formula	space group	case	functional	result	measured
δ′-dititanium nitride	-	biaxially strained by +2.25% in the (110) plane	GFN1-xTB (tight binding)	atomic volume 12.5 Å³/atom	unstrained Ti2N (I41/amd): volume = 12.58 Å³/atom (diffraction)
Hf2RuPt3Si4	P-4m2	at 15 GPa	SG4	N(E) within ~0.2 eV of E$_F$ 0.318 states/eV per atom	-
Cu$_2$Pb$_3$O$_5$	Immm, No. 71	-	r2SCAN	atomic volume 14.6 Å³/atom	-
NiPtGeSi	P4mm, No. 99	-	HSE06	N(E) within ~0.2 eV of E$_F$ 0.169 states/eV per atom; average Fermi velocity 8.326 10⁵ m/s	-